A 2D form of orthorhombic As (arsenic) in Cmce (5-layer) was studied in PBE+D3(BJ), where its cleaving energy equals 0.67 J/m².
tetragonal MoGeSi(110) in I4mm (film thickness 11.6 Å) was studied in PET-OMAD-S (machine-learned potential), where its γ$_{surf}$ equals 1.86 J/m².
AlOCl in Pmmn was studied in PBE+D3, where its calculated E$_g$ (direct) equals 5.923 eV.
Within r²SCAN+D4, Na2H6SeSO10 in P1 is found to have a heat of formation of -1.31 eV atom⁻¹.
Within DFT-PBEsol, rhombohedral MnCrIr$_6$Si$_8$ in R3 is found to have a calculated VBM–CBM gap of 0.00 eV.
A neutral V interstitial in NbVMo2S8 in P-6m2 (36-atom cell) was studied in hybrid DFT (HSE06), where its net spin magnetization integrated over the cell equals 5.226 μB and its largest atomic spin magnetic moment equals 2.020 μB.
Indium replacing barium in tetragonal Ba$_2$NbZrO$_6$ in P4/mmm (1/8 substitution) was studied in DFT-PBE (remark: doubtful: it includes the strain energy of another functional's geometry), where its ΔE$_{sub}$ equals 3.63 eV.
zinc blende SiGe(110) (hydrogen-terminated film, 7.8 Å thick) was studied in PBE0@PBE, where its calculated VBM–CBM gap equals 2.49 eV. When Si0.5Ge0.5 (alloy, amorphous) is measured, the optical gap is 1.45 eV (film, hydrogenated a-Si,Ge:H, about 50 at.% Ge, glow discharge, Tauc plot).
The neutral oxygen self-interstitial in trigonal MgZn$_3$O$_4$ in P3m1 (32-atom simulation cell) was studied in DFT-PBE, where its calculated maximum gap around the Fermi energy equals 1.129 eV and its calculated E$_{LUMO}$ − E$_{HOMO}$ equals 1.129 eV. Experiment gives Mg0.25Zn0.75O (alloy, wurtzite, P63mc) a band gap of 3.8 eV (film, 300 K, optical absorption).
A sheet of Ga6Te3Se2S was studied in HSE06@PBE (remark: doubtful), where its ionisation energy equals 5.29 eV.
Silicon replacing arsenic in tetragonal LaRhAs in I4$_1$md (25% Si substitution) was studied in DFT-PBEsol, where its N(E) within ~0.4 eV of E$_F$ equals 0.585 states/eV per atom.
Janus PtSSe in P3m1 was studied in DFT (LDA) (remark: doubtful), where its N(E) within ~0.2 eV of E$_F$ equals 0.179 states/eV per atom.
Mg2CdHg3Te6 in C2 was studied in DFT-PBEsol, where its average volume per atom equals 34.1 A^3/atom.
Antimony replacing cobalt in orthorhombic Li$_2$CoCl$_4$ in Cmmm (1/4 substitution) was studied in DFT-PBEsol (remark: doubtful: the cells may be in different spin or electronic states, so their differences needn't come from the stated change), where its ΔE$_{sub}$ equals -0.45 eV.
BC8 silicon was studied in DFT-PBE, where its lattice parameter along the a axis equals 6.660 Å, its density ρ equals 2.526 g/cm^3, its ⟨d$_{NN}$⟩ equals 2.338 Å and its d$_{min}$ (non-H atoms only) equals 2.338 Å. Experimentally, it has a = 6.636 Å (Si(III), cI16, metastable phase made under pressure) and a density of 2.559 g/cm³ (Si-III (gamma), cubic, metastable, after pressure release).
Indium replacing molybdenum (site 2 of 2) in hexagonal MoN (molybdenum mononitride) in P6$_3$/mmc (1/16 substitution) was studied in DFT-PBE, where its ΔE$_{sub}$ equals 3.07 eV.